Computed values

formula, symmetry, system, lab value, theory, result
MgCr2Te4, Fd-3m, -, -, DFT-PBE, D_calc 5.38 g/cm^3; energy relative to competing phases 25 meV atom⁻¹; atomization energy per atom 3.14 eV/atom
GeNCl, Pmmn, -, -, r2SCAN+D4, D_calc 4.23 g/cm^3; energy relative to competing phases 264 meV atom⁻¹
Bi₄CdSe₇, P-3m1, -, -, hybrid DFT (HSE06), theoretical minimum direct band gap 0.73 eV
TlAgHgO₂, C2/c, spin polarisation off, -, r2SCAN+rVV10, incompressibility 37 GPa
MAX-phase Mn₂GaC, -, -, "Mn2GaC (P63/mmc): ordered moment 1.51 μB (film, 150 nm, for Mn, 300 K, neutron diffraction)", DFT-PBE, maximum magnetic moment on an individual atom 1.74 Bohr magnetons; Js 0.95 T; abs(P(EF)) 14 %; magnetic energy difference ΔE = E_other − EFM (lowest-energy other order) 0.0 meV per magnetic atom
Lu₂NpSc₂Pt₅, P2₁/m, -, -, DFT (r2SCAN), volume 20.3 Å^3/atom
NpAu2Ge2, C2/m, -, -, DFT (r2SCAN), modulus of rigidity (G) 24.5 GPa; E 68 GPa
K₂SbAs₃Te₂, P1, -, -, r2SCAN+rVV10, volume 32.8 Å^3/atom
GdRh₂Si₂, I4/mmm, -, -, DFT-PBE, D_calc 8.35 g/cm^3; energy relative to competing phases -88 meV atom⁻¹; atomization energy per atom 5.96 eV/atom; electronic DOS g(EF) 0.35 per eV per atom
RaCdSnTe4, I-4, -, -, r2SCAN+rVV10, theoretical Eg 0.78 eV
KLaVO4, P4/nmm, -, -, DFT (r2SCAN), maximum magnetic moment on an individual atom 0.67 Bohr magnetons; Js 0.00 T; magnetic energy difference ΔE = E_other − EFM (lowest-energy other order) -71 meV per magnetic atom
Ba2RhCuAs2, Pmmn, -, -, DFT (r2SCAN), magnetic moment 0.05 μB per atom